{"compound": "InAl5Sb6", "space_group": "C222", "system": "+1.2% uniaxial strain along [100]", "method": "DFT-PBEsol", "energy relative to the unstrained cell [meV/atom]": 0.674, "uniaxial stress, positive in tension [GPa]": 0.615}
{"compound": "In2SbCl", "space_group": "Pmn21", "method": "HSE06@PBE", "calculated smallest direct gap [eV]": 0.895}
{"compound": "MgPbO3", "space_group": "R3c", "system": "pressurized to 5 GPa", "method": "DFT (LDA)", "calculated smallest direct gap [eV]": 1.231}
{"compound": "In2GaAlS6", "space_group": "P-6m2", "method": "DFT-r2SCAN", "remark": "doubtful: it includes the strain energy of another functional's geometry", "formation energy [eV/atom]": -0.80}
{"compound": "Ru3Al", "space_group": "Fm-3m", "method": "DFT (LDA)", "density of states within about 0.2 eV of the Fermi level [states/eV per atom]": 1.251, "mean Fermi velocity [10⁵ m/s]": 1.795, "shear modulus (Hill average) [GPa]": 35.29, "Young's modulus (Hill average) [GPa]": 101.6, "elastic constant C11 [GPa]": 286.8, "elastic constant C12 [GPa]": 278.8}
{"compound": "Mn6AlGaC2", "space_group": "Fm-3m", "system": "ferromagnetic", "method": "DFT-PBE", "formation energy [eV/atom]": -0.17}
{"compound": "In2AlP3", "space_group": "P3m1", "method": "DFT-PBEsol", "lattice constant a [Å]": 4.058, "lattice constant c [Å]": 9.950, "density [g/cm³]": 4.090, "mean distance to the nearest neighbour [Å]": 2.449}
{"compound": "Co4FePt3", "space_group": "I4/mmm", "system": "+2% equibiaxial strain in (001)", "method": "DFT-PBE", "calculated band gap [eV]": 0.00}
{"compound": "InBN2", "space_group": "R3m", "method": "optB88-vdW", "remark": "doubtful: it includes the strain energy of another functional's geometry", "formation energy [eV/atom]": 0.08}
{"compound": "cubic scandium oxide", "space_group": "Ia-3", "experiment": "volume = 11.89 Å³/atom (296 K, diffraction)", "method": "rigid-ion Morse (force field)", "volume [Å³/atom]": 12.0}
{"compound": "Mg2SnSiO6", "space_group": "R3", "system": "+3.6% [0001] uniaxial strain", "method": "PBE+D3(BJ)", "volume [Å³/atom]": 10.3}
{"compound": "PbSiCSn", "space_group": "P3m1", "system": "at 4 GPa", "method": "DFT (LDA)", "volume [Å³/atom]": 18.2}